* NiCuAl5 intermetallic in Cm: DFT-PBEsol cell volume per atom 14.3 Å3/atom
* nickel lead phosphide NiPb3P4 in I-42m, +2% (100) biaxial strain: r²SCAN+rVV10 cell volume per atom 25.3 Å3/atom
* Mo2Se3Te in P3m1: optB88-vdW cell volume per atom 22.9 Å3/atom
* Nb in Im-3m: revPBE cell volume per atom 18.4 Å3/atom [observed: volume 18.56 Å³/atom (diffraction)]
* Zr3Mn8Si in P3m1, spins ferromagnetic: rSCAN magnetization M 0.54 μB per atom
* cadmium tin oxide CdSnO2 in P4mm, at 4.5 GPa: r²SCAN+rVV10 directionally averaged hole effective mass (harmonic mean) 0.596 m_e
* CaF2Na2O in P4/mmm, uniaxially strained by +1% along [001]: DFT-PBE average lateral strain -0.263 %
* ordered In0.75Ga0.25Sb in P-43m: MACE-MPA-0 (machine-learned potential) theoretical Vickers hardness (H_v, empirical model) 2.879 GPa, isotropic aggregate V_P 3.548 km/s, shear sound speed (polycrystalline) 1.873 km/s, θ_D from the mean sound velocity 191.7 K
* CoH2O2 in P-3m1, -1.6% (0001) biaxial strain: r²SCAN+rVV10 magnetization M 0.60 μB per atom
* shandite-type Co3S2Sn2, +0.5% (0001) biaxial strain: DFT-PBE cell volume per atom 15.9 Å3/atom [observed: unstrained Co3S2Sn2 (R-3m): volume 15.54 Å³/atom (diffraction)]
* platinum nickel silicide PtNiSi2 in Pmn21: vdW-DF-cx electronic DOS in a window of about ±0.2 eV centered on the Fermi energy 0.282 states/eV per atom
* hexagonal MoP, at 5 GPa: rSCAN cell volume per atom 14.1 Å3/atom [observed: MoP (P-6m2) at ambient pressure: volume 14.35 Å³/atom (diffraction)]
* molybdenum cobalt palladium silicide Mo2CoPdSi2 in R-3m: DFT-PBEsol computed E_g 0.00 eV
* gallium aluminum nitride Ga5AlN6 in P3m1: DFT-HSE06 computed E_g 3.50 eV
* MoVS4 in P-6m2, -0.8% biaxial strain in the (0001) plane: PBE+D3(BJ) electronic DOS in a window of about ±0.2 eV centered on the Fermi energy 0.321 states/eV per atom, DOS spin polarization near E_F -31.62 %, largest local spin magnetic moment μ_spin 0.587 μ_B, total energy per atom referenced to zero strain 1.788 meV atom⁻¹, ⟨σ_∥⟩ (tension positive) -2.074 GPa
* indium gallium antimonide In2GaSb3 in P3m1, uniaxially strained by -1% along [0001]: DFT-PBEsol a 4.528 Å, lattice parameter c 10.97 Å, density 5.667 g/cm3, average nearest-neighbor distance 2.730 Å, shortest In–neighbor distance in the first coordination shell 2.789 Å, longest In–neighbour distance in the first coordination sphere 2.810 Å
* barium manganese molybdenum oxide Ba2MnMoO6 in Fm-3m, +4.5% biaxial strain parallel to (001), zero out-of-plane strain: DFT-HSE06 magnetization M 0.50 μB per atom
* barium zirconium titanium oxide Ba2ZrTiO6 in P4/mmm, uniaxially strained by -1.2% along [110]: rigid-ion Morse (force field) total energy per atom referenced to zero strain 1.565 meV atom⁻¹, stress along the uniaxial loading direction (positive for tension) -3.029 GPa
* AgCu2Al intermetallic in R-3m: PW91 (remark: doubtful: it includes the strain energy of another functional's geometry) ΔH_f -0.08 eV/atom
* ordered W0.5Mo0.5N in P-3m1, +3% (11-20) biaxial strain: DFT-PBE cell volume per atom 10.6 Å3/atom
* hafnium platinum selenide Hf2Pt3Se10 in P-3m1: LDA (VWN) computed E_g 0.00 eV
* CGaMo2 MAX phase, -3.6% biaxial strain parallel to (11-20), zero out-of-plane strain: DFT-r2SCAN computed E_g 0.00 eV [observed: unstrained CGaMo2 (P63/mmc): band gap 0 eV (a metal, no gap)]
* ordered Cd0.5Mg0.5Pt2 in P-6: SevenNet-0 (machine-learned potential) softest optical mode frequency at q = 0 (negative if unstable) 54.48 cm^-1
* Br10K3ORe2 in I4/mmm: MACE-MPA-0 (machine-learned potential) single-crystal elastic constant C44 6.37 GPa